First-principles data

MgCd16Zn7Se16S8 [Pm] / HSEsol / computed electronic band gap Eg with SOC included 1.89 eV / mass density 5.28 g/cm^3 / energy above the lowest-energy combination of other phases 26 meV/atom
Cd3Te2S [Cc] / HSE / computed E_gap 1.54 eV
MnCo3Ge2 [P-3m1], (11-20) surface / r²SCAN / surface energy γ 1.66 J/m²
La2Cu2In [P4/mbm] / r²SCAN / volume 24.3 Å3/atom; vs measured: volume = 24.39 Å³/atom (diffraction)
ZnAl2 [P-3m1] / r²SCAN / heat of formation 0.03 eV per atom
MgCd2Se3 [Cmc2_1] / r²SCAN / net spin moment 0.00 μB per atom
erbium bismuthide [Fm-3m] / revTPSS / heat of formation -0.88 eV per atom; vs measured: formation enthalpy = -180 kJ/mol (give or take 0.052, at 300 K, by direct isoperibolic calorimetry)
Zr3WN6 [Ibca] / r²SCAN / incompressibility 235 GPa
Pd6Au5As [Immm] / r²SCAN / volume 16.1 Å3/atom
kotulskite (PdTe) [P63/mmc], (20-21) surface / r²SCAN / vacuum work function 4.90 eV
V2RuOs [Fm-3m] / r²SCAN / net spin moment 0.39 μB per atom
AgCd3(H2PO3)8·4H2O [P1] / r2SCAN+rVV10 / shear modulus 16 GPa / Young's modulus 43 GPa
YPt4In4 [P63/mmc] / r²SCAN / volume 20.1 Å3/atom
YCu2ScTe4 [P2/m] / HSE / computed E_gap 0.73 eV
magnesium hafnate [R3c] / r²SCAN / position of the hole polaron level relative to the valence band edge 2.14 eV / hole self-trapping energy 0.796 eV
Pd5InAl2(130) [Cmmm] / r²SCAN / surface energy γ 1.38 J/m²
Al2Te2Se [Imm2] / r2SCAN+rVV10 / heat of formation -0.67 eV per atom
osarsite (OsAsS), neutral As vacancy (VAs) / r²SCAN / change in total supercell magnetisation on introducing a vacancy 0.98 μ_B
Sc6GeS5 [C2/m], compare: mixture / LDA / V0 (LDA) 17.06 Å3/atom / LDA-calculated formation enthalpy ΔHf at 0 K -1.919 eV per atom
Rb2ZnSnSe4 [I-4] / r²SCAN / mass density 4.32 g/cm^3 / energy above the lowest-energy combination of other phases 19 meV/atom / cohesive energy 3.04 eV per atom
rubidium carbodiimide [C2/m] / r²SCAN / hole self-trapping energy 0.47 eV / self-trapped hole (STH) migration energy 0.17 eV
tetragonal yttrium dicarbide, compare: mixture / BEEF-vdW against the same mixture relaxed again / formation energy from competing phases (BEEF-vdW) 44 meV/atom
C4N5S3 [P-1] / r2SCAN+rVV10 / largest local moment 0.17 μ_B / magnetization 0.00 T
CuHg2GaS4 [I-4] / HSE / computed smallest valence-to-conduction band separation at the same k-point 1.02 eV / computed electronic band gap Eg with SOC included 1.01 eV